With PBE+U, we obtain for Rb2KMn3F9 (space group P63/mmc) an a-axis lattice constant of 6.145 Å and a lattice parameter c of 15.14 Å.
With DFT-PBEsol, we obtain for tetragonal La₃FeAl₂O₉ (space group P4/mmm) (-2% biaxial strain in the (001) plane) an a-axis lattice constant of 3.697 Å, a lattice parameter c of 11.56 Å, a theoretical density of 7.048 g/cc, an average nearest-neighbor distance of 2.014 Å, a d_min(La–first shell) of 2.614 Å and a distance from lanthanum to the furthest atom in its first coordination sphere of 2.679 Å.
Calculations on orthorhombic ScVGaAs (space group Pmn2₁) with DFT-PBEsol yield an a-axis lattice constant of 3.723 Å, a length of lattice vector b of 6.710 Å, a lattice parameter c of 5.161 Å, a theoretical density of 6.195 g/cc, an average nearest-neighbor distance of 2.556 Å and a distance from arsenic to the furthest atom in its first coordination sphere of 3.217 Å.
With DFT-r2SCAN, we obtain for orthorhombic nickel monosilicide (space group Pnma) (at 3 GPa) an a-axis lattice constant of 5.098 Å, a length of lattice vector b of 3.324 Å, a lattice parameter c of 5.523 Å, a theoretical density of 6.157 g/cc, an average nearest-neighbor distance of 2.255 Å and a d_min(Si–first shell) of 2.255 Å. Experiment gives NiSi (Pnma) a = 5.182, b = 3.334, c = 5.619 Å (powder X-ray diffraction, on the paper's own axes). Experiment gives NiSi (Pnma) at ambient pressure a density of 5.99 g/cm³.
With PBE+U, we obtain for monoclinic Cs₄CdCo₃F₁₂ (space group C2) an a-axis lattice constant of 10.99 Å, a length of lattice vector b of 6.347 Å, a lattice parameter c of 10.88 Å and an interaxial angle β in the conventional cell of 109.6 °.
With DFT-r2SCAN, we obtain for tetragonal ordered W₀.₇₅Mo₀.₂₅O₃ (space group P4/mmm) an a-axis lattice constant of 7.609 Å, a lattice parameter c of 3.804 Å, a theoretical density of 6.329 g/cc, an average nearest-neighbor distance of 1.901 Å, a d_min(W–first shell) of 1.902 Å and a distance from tungsten to the furthest atom in its first coordination sphere of 1.907 Å.
Calculations on trigonal ordered SnS₁.₂₅Se₀.₇₅ (space group P3m1) with PBE+D3(BJ) yield an a-axis lattice constant of 3.725 Å, a lattice parameter c of 23.60 Å, a theoretical density of 5.106 g/cc, an average nearest-neighbor distance of 2.631 Å, a d_min(Sn–first shell) of 2.595 Å and a distance from tin to the furthest atom in its first coordination sphere of 2.698 Å.
With r2SCAN+D3(BJ), we obtain for orthorhombic PHF₂ (space group P2₁2₁2₁) (at 1.5 GPa) an a-axis lattice constant of 4.131 Å, a length of lattice vector b of 5.927 Å, a lattice parameter c of 7.313 Å, a theoretical density of 2.596 g/cc, an average nearest-neighbor distance of 1.505 Å and a d_min(H–first shell) of 1.403 Å.
With rev-vdW-DF2, we obtain for trigonal ordered W₀.₅Mo₀.₅Se₀.₇₅Te₁.₂₅ (space group P3m1) (+1% uniaxial strain along [0001]) an a-axis lattice constant of 3.442 Å, a lattice parameter c of 27.69 Å, a theoretical density of 8.383 g/cc, an average nearest-neighbor distance of 2.658 Å, a d_min(Mo–first shell) of 2.562 Å and a distance from molybdenum to the furthest atom in its first coordination sphere of 2.725 Å.
Calculations on Co3Pt2Pd (space group P4/mmm) (+0.8% uniaxial strain along [110]) with DFT-PBEsol yield an a-axis lattice constant of 2.656 Å, a lattice parameter c of 10.95 Å, a theoretical density of 14.48 g/cc, an average nearest-neighbor distance of 2.608 Å, a d_min(Co–first shell) of 2.606 Å and a distance from cobalt to the furthest atom in its first coordination sphere of 2.656 Å.
With DFT-PBE, we obtain for SrLi4CTe (space group R3m) (at 9 GPa) an a-axis lattice constant of 4.003 Å, a lattice parameter c of 22.66 Å, a theoretical density of 4.040 g/cc, an average nearest-neighbor distance of 2.326 Å, a d_min(Sr–first shell) of 2.597 Å and a distance from strontium to the furthest atom in its first coordination sphere of 3.244 Å.
With DFT-PBEsol, we obtain for trigonal WMo₂N₃ (space group P3̄m1) (+1.6% biaxial strain in the (0001) plane) an a-axis lattice constant of 2.878 Å, a lattice parameter c of 16.88 Å, a theoretical density of 11.46 g/cc, an average nearest-neighbor distance of 2.171 Å, a d_min(Mo–first shell) of 2.165 Å and a distance from molybdenum to the furthest atom in its first coordination sphere of 2.193 Å.
Calculations on FeSi-type OsSi (space group P213) with DFT-PBEsol yield an a-axis lattice constant of 4.749 Å, a theoretical density of 13.54 g/cc and an average nearest-neighbor distance of 2.380 Å. In the lab, it shows a = 4.729 Å (cubic FeSi type, 300 K) and a density of 13.71 g/cm³ (FeSi type).
With PBE+D3(BJ), we obtain for hexagonal ordered W₀.₅Mo₀.₅SSe (space group P6̄m2) (-3% biaxial strain in the (0001) plane) an a-axis lattice constant of 3.115 Å, a lattice parameter c of 12.59 Å, a theoretical density of 7.877 g/cc, an average nearest-neighbor distance of 2.450 Å, a d_min(Se–first shell) of 2.501 Å and a distance from selenium to the furthest atom in its first coordination sphere of 2.501 Å.
With PBE+D3(BJ), we obtain for monoclinic GaTaAs₂Br₂ (space group Pm) (at 0.5 GPa) an a-axis lattice constant of 5.812 Å, a length of lattice vector b of 3.585 Å, a lattice parameter c of 6.526 Å, a theoretical density of 6.865 g/cc, an average nearest-neighbor distance of 2.591 Å and a d_min(Ta–first shell) of 2.543 Å.
With DFT-r2SCAN, we obtain for tetragonal Hf₂NbN₃ (space group I4/mmm) (-1.2% uniaxial strain along [001]) an a-axis lattice constant of 3.171 Å, a lattice parameter c of 13.36 Å, a theoretical density of 12.16 g/cc, an average nearest-neighbor distance of 2.190 Å, a d_min(N–first shell) of 2.135 Å and a distance from nitrogen to the furthest atom in its first coordination sphere of 2.291 Å.